First-principles data

* BaCa3Se4 (space group P4/mmm): r2SCAN meta-GGA static dielectric constant κ 15
* LaSe2 (space group Immm): GGA-PBEsol (remark: doubtful) static dielectric constant κ 16
* Cs2Cd2SnTe4 (space group C2/m), uniaxial [100] strain of -1%: GGA-PBEsol static dielectric constant κ 22
* MgCd3S2Se2 (space group R3m): r2SCAN meta-GGA static dielectric constant κ 9
* Sr4YSc7O16 (space group Pm): r2SCAN meta-GGA static dielectric constant κ 19
* AcHgO6I (space group P312), (10-10) plane strained biaxially by +3%, remaining dimensions unchanged: GGA-PBEsol (remark: doubtful) static dielectric constant κ 18
* PbFCl-type BaFCl, [001], [110] shear strain component = +3.6%: GGA-PBEsol static dielectric constant κ 9
* CaMg5As4 (space group P-3m1): DFT-LDA (remark: doubtful) static dielectric constant κ 19
* KLiPdCl6 (space group P312), -0.8% equibiaxial strain in (11-20): GGA-PBEsol static dielectric constant κ 6
* LiTaRuGe (space group F-43m): GGA-PBEsol static dielectric constant κ 37
* SiO2 (space group C2/m): r2SCAN meta-GGA static dielectric constant κ 9 [experimental value: SiO2 (amorphous): static permittivity 3.9 (298 K)]
* Ca6SeTe2S3 (space group C2): GGA-PBEsol static dielectric constant κ 14
* MgSnPAs (space group Cc): GGA-PBEsol (remark: doubtful) static dielectric constant κ 13
* LiBr (space group P4_2/mnm): BLYP static dielectric constant κ 5 [experimental value: LiBr (Fm-3m): static permittivity 13.25 (tabulated)]
* CsK2I3 (space group P-3m1), at the lattice parameters of RbK2I3: r2SCAN meta-GGA static dielectric constant κ 5
* hexagonal GaP, P = 1 GPa: GGA-PBEsol static dielectric constant κ 12 [experimental value: GaP (zincblende, F-43m) at ambient pressure: static permittivity 10.86 (75.7 K, low-frequency capacitance)]